| crystal | symmetry | functional | average volume per atom [Å^3/atom] | measured |
|---|---|---|---|---|
| monoclinic KSbO₂ | C2/c | r2SCAN+rVV10 | 18.1 | - |
| orthorhombic ZrNbB₂ | Amm2 | r2SCAN+rVV10 | 12.4 | - |
| 1T-VS2 | P-3m1 | r2SCAN+rVV10 | 17.6 | - |
| rhombohedral Ge₂Te₃ | R3̄ | r2SCAN+rVV10 | 33.9 | - |
| tetragonal NpRh₂Cu | P4/mmm | r2SCAN | 15.9 | - |
| rhombohedral GdAg₃Se₃ | R3̄ | r2SCAN | 24.0 | - |
| TaNb2W2 | I4/mmm | r2SCAN | 17.0 | - |
| tetragonal LiCa₂FeN₂ | P4₂/mnm | r2SCAN | 15.7 | - |
| hexagonal Ti₃Fe₂Si₃ | P6₃/mcm | r2SCAN | 13.4 | - |
| γ-Ag₅Cd₈ | - | r2SCAN | 19.3 | volume 19.00 Å³/atom (diffraction) |
| monoclinic Na₂ZrSe₃ | C2/m | r2SCAN+rVV10 | 23.5 | volume 23.81 Å³/atom (diffraction) |
| orthorhombic TaWB | Cmcm | r2SCAN | 12.9 | - |
| triclinic NiSnF₄ | P1̄ | r2SCAN+U | 13.4 | - |
| NbSe3 | P21/m | r2SCAN+rVV10 | 21.4 | - |
| hexagonal LuOs₃B₂ | P6/mmm | r2SCAN | 13.1 | volume 13.16 Å³/atom (diffraction) |
| rhombohedral Sb₂Te₂S | R3̄m | HSE06+D3 | 27.6 | - |